DFT results

CoFe6Si (space group P4/mmm) | DFT (r2SCAN) | largest atomic moment 2.66 μB | magnetisation 2.17 T | size of the spin polarisation at Fermi level 35 % | lead of parallel spins over the best other order 69 meV per magnetic atom
CrIn3F6 (space group R-3) | r2SCAN+U (remark: the magnetic order is undecided) | largest atomic moment 2.44 μB | magnetisation 0.21 T | lead of parallel spins over the best other order 0.0 meV per magnetic atom
Bi2CoFeO6 (space group P4mm) | hybrid DFT (HSE06) | largest atomic moment 3.71 μB | magnetisation 0.00 T | lead of parallel spins over the best other order -117 meV per magnetic atom
Ga6MnNd2 (space group Fm-3m) | DFT (r2SCAN) (remark: 4f moments left out) | largest atomic moment 3.19 μB | magnetisation 0.18 T | size of the spin polarisation at Fermi level 2 % | lead of parallel spins over the best other order 14 meV per magnetic atom
AlCr4 (space group I4/m) | DFT (r2SCAN) | largest atomic moment 2.47 μB | magnetisation 0.00 T | lead of parallel spins over the best other order -303 meV per magnetic atom
NaIrF6 (space group R-3) | DFT (r2SCAN) (remark: the magnetic order is undecided) | largest atomic moment 0.91 μB | magnetisation 0.00 T | lead of parallel spins over the best other order -1 meV per magnetic atom
FeTlF6 (space group R-3) | r2SCAN+U | largest atomic moment 4.09 μB | magnetisation 0.00 T | lead of parallel spins over the best other order -8 meV per magnetic atom
AlNiLa3S7 (space group P63) | DFT (r2SCAN) | largest atomic moment 1.39 μB | magnetisation 0.00 T | lead of parallel spins over the best other order -31 meV per magnetic atom
monoclinic FeGe | DFT (r2SCAN) | largest atomic moment 2.56 μB | magnetisation 0.94 T | size of the spin polarisation at Fermi level 22 % | lead of parallel spins over the best other order 28 meV per magnetic atom [expt.: ordered moment 1.85 μB (monoclinic (CoGe type), for Fe, 20 K, 4i site); FeGe (P213): net moment 0.5 μB/atom (on a bulk sample)]
VAl2F9 (space group P-3m1) | r2SCAN+U (remark: the magnetic order is undecided) | largest atomic moment 1.54 μB | magnetisation 0.15 T | lead of parallel spins over the best other order 0.0 meV per magnetic atom
Pt2Fe (space group I4/mmm) | DFT (r2SCAN) | largest atomic moment 3.34 μB | magnetisation 1.05 T | size of the spin polarisation at Fermi level 41 % | lead of parallel spins over the best other order 13.8 meV per magnetic atom
VMg4O5 (space group I4/mmm) | r2SCAN+U | largest atomic moment 2.17 μB | magnetisation 0.00 T | lead of parallel spins over the best other order -208 meV per magnetic atom
Mo2O3 (space group R-3c) | r2SCAN+U | largest atomic moment 1.70 μB | magnetisation 0.00 T | lead of parallel spins over the best other order -203 meV per magnetic atom
Co2Dy3Si3 (space group Cmcm) | DFT (r2SCAN) (remark: 4f moments left out) | largest atomic moment 1.15 μB | magnetisation 0.00 T | size of the spin polarisation at Fermi level 0.00 % | lead of parallel spins over the best other order -6 meV per magnetic atom
Rh2NiSr2 (space group Cmce) | DFT (r2SCAN) (remark: the magnetic order is undecided) | largest atomic moment 0.72 μB | magnetisation 0.00 T | size of the spin polarisation at Fermi level 0.00 % | lead of parallel spins over the best other order -4 meV per magnetic atom
defect chalcopyrite Ga2MnS4 | DFT (r2SCAN) | largest atomic moment 4.20 μB | magnetisation 0.00 T | lead of parallel spins over the best other order -7 meV per magnetic atom
MnMgTe2 (space group P-4m2) | r2SCAN+rVV10 | largest atomic moment 4.36 μB | magnetisation 0.00 T | lead of parallel spins over the best other order -59 meV per magnetic atom
FeTaSi2 (space group Immm) | DFT (r2SCAN) | largest atomic moment 1.18 μB | magnetisation 0.00 T | size of the spin polarisation at Fermi level 0.00 % | lead of parallel spins over the best other order -33 meV per magnetic atom
GaCo6Mn5 (space group Cmmm) | DFT (r2SCAN) | largest atomic moment 3.02 μB | magnetisation 1.70 T | size of the spin polarisation at Fermi level 84 % | lead of parallel spins over the best other order 32 meV per magnetic atom
AlGa2Mn3 (space group Cmmm) | DFT (r2SCAN) | largest atomic moment 3.37 μB | magnetisation 0.00 T | size of the spin polarisation at Fermi level 0.00 % | lead of parallel spins over the best other order -60 meV per magnetic atom
Li4Ni3Sn5O16 (space group P1) | r2SCAN+U (remark: the magnetic order is undecided) | largest atomic moment 1.67 μB | magnetisation 0.15 T | lead of parallel spins over the best other order 1 meV per magnetic atom
Ti8O13 (space group R-3) | r2SCAN+U | largest atomic moment 0.63 μB | magnetisation 0.00 T | lead of parallel spins over the best other order -7 meV per magnetic atom
Cr2CuO4 (space group I41/amd) | r2SCAN+U | largest atomic moment 2.42 μB | magnetisation 0.82 T | lead of parallel spins over the best other order -89.7 meV per magnetic atom [expt.: ordered moment 2.61 μB (for Cr, the total of its ferrimagnetic and antiferromagnetic components, at 2 K, by neutron diffraction, on a powder), saturation moment per atom 0.071 μB (tetragonally distorted normal spinel, approximate value)]
ZnNbTi2 (space group P4/mmm) | DFT (r2SCAN) | largest atomic moment 0.98 μB | magnetisation 0.00 T | size of the spin polarisation at Fermi level 0.00 % | lead of parallel spins over the best other order -40 meV per magnetic atom